{"formula": "chalcopyrite-type CuInTe2", "xc": "HSE06+D3", "mean atomic volume [Å³/atom]": 29.0, "observed": "volume = 29.33 Å³/atom (diffraction)"}
{"formula": "Rb3Mg2Cl7", "sg": "I4/mmm", "xc": "r²SCAN", "mean atomic volume [Å³/atom]": 27.3}
{"formula": "Cd2 Se1 Te1", "sg": "Cmmm, #65", "xc": "HSE06", "mean atomic volume [Å³/atom]": 33.7}
{"formula": "GdIn3Ga8F36", "sg": "P3", "xc": "r²SCAN", "mean atomic volume [Å³/atom]": 13.5}
{"formula": "Ba1 Ge2 Pd1 Rh1", "sg": "F222, #22", "xc": "r²SCAN", "mean atomic volume [Å³/atom]": 22.0}
{"formula": "Bi2 Mo3 O12", "sg": "P-4, #81", "xc": "r2SCAN+rVV10", "mean atomic volume [Å³/atom]": 14.2, "observed": "Bi2 Mo3 O12 (P21/c): volume = 14.13 Å³/atom (296 K, diffraction)"}
{"formula": "YPaSb2", "sg": "P4/nmm", "xc": "r²SCAN", "mean atomic volume [Å³/atom]": 30.1}
{"formula": "Ru1 Th1 Y2", "sg": "Pnma, #62", "xc": "r²SCAN", "mean atomic volume [Å³/atom]": 28.0}
{"formula": "K2 O9 Os2", "sg": "P21, #4", "xc": "r²SCAN", "mean atomic volume [Å³/atom]": 15.8}
{"formula": "Mg2 Te3 Zn1", "sg": "C2/m, #12", "xc": "r2SCAN+rVV10", "mean atomic volume [Å³/atom]": 31.4}
{"formula": "H1 O4 P1 Sr1", "sg": "P212121, #19", "xc": "HSE06", "mean atomic volume [Å³/atom]": 12.7}
{"formula": "Re3 W1 Zr2", "sg": "R-3m, #166", "xc": "r²SCAN", "mean atomic volume [Å³/atom]": 17.6}
{"formula": "Au5 C4 Ta6", "sg": "P63/mmc, #194", "xc": "r²SCAN", "mean atomic volume [Å³/atom]": 14.6}
{"formula": "Cs3Sc7Zr3S15", "sg": "Cm", "xc": "r²SCAN", "mean atomic volume [Å³/atom]": 24.5}
{"formula": "Ge1 S1 Se1", "sg": "P21/c, #14", "xc": "r2SCAN+rVV10", "mean atomic volume [Å³/atom]": 26.1}
{"formula": "Ni4In2RhRuO12", "sg": "R3", "xc": "r2SCANh", "mean atomic volume [Å³/atom]": 10.5}
{"formula": "Bi2 Mg1 O6", "sg": "P321, #150", "xc": "r²SCAN", "mean atomic volume [Å³/atom]": 12.8}
{"formula": "Ca13 Cd4 O17", "sg": "P4/mmm, #123", "xc": "LAK", "mean atomic volume [Å³/atom]": 14.7}
{"formula": "Al7Cr3Te14", "sg": "P-3", "xc": "r2SCAN+rVV10", "mean atomic volume [Å³/atom]": 30.4}
{"formula": "Ge1 Mn4 Si1", "sg": "P2/m, #10", "xc": "r²SCAN", "mean atomic volume [Å³/atom]": 13.6}
{"formula": "Pt1 S6 Ta2", "sg": "P-3m1, #164", "xc": "r²SCAN", "mean atomic volume [Å³/atom]": 20.8}
{"formula": "Pd1 Se1 Sr2", "sg": "I41/amd, #141", "xc": "r²SCAN", "mean atomic volume [Å³/atom]": 30.4}
{"formula": "Ag8Cd3MnSn3SiTe12S4", "sg": "Pm", "xc": "r2SCAN+rVV10", "mean atomic volume [Å³/atom]": 29.9}
{"formula": "Mo1 O6 Ta1 Th1", "sg": "Pna21, #33", "xc": "r2SCAN+U+rVV10", "mean atomic volume [Å³/atom]": 13.0}
{"formula": "LiMgBN2", "sg": "I-4m2", "xc": "r²SCAN", "mean atomic volume [Å³/atom]": 12.6}
{"formula": "Cu1 S3 Sc1 Zn1", "sg": "R3m, #160", "xc": "r²SCAN", "mean atomic volume [Å³/atom]": 18.6}
{"formula": "MgTa4C5", "sg": "I4/m", "xc": "r²SCAN", "mean atomic volume [Å³/atom]": 11.1}
{"formula": "Cs1 Ge2 Mn6", "sg": "P4/mmm, #123", "xc": "r²SCAN", "mean atomic volume [Å³/atom]": 22.2}
{"formula": "C2H6BPO3", "sg": "P3, #143", "xc": "r2SCAN+rVV10", "mean atomic volume [Å³/atom]": 10.0}
{"formula": "Ag1 F6 V1", "sg": "Ia-3, #206", "xc": "r²SCAN", "mean atomic volume [Å³/atom]": 13.0}
{"formula": "Ca8 Co1 Nb1 O39 Rb1 Ta10 Tl3", "sg": "P1, #1", "xc": "r²SCAN", "mean atomic volume [Å³/atom]": 14.2}
{"formula": "CsAlW2O8", "sg": "R-3m", "xc": "r²SCAN", "mean atomic volume [Å³/atom]": 19.8}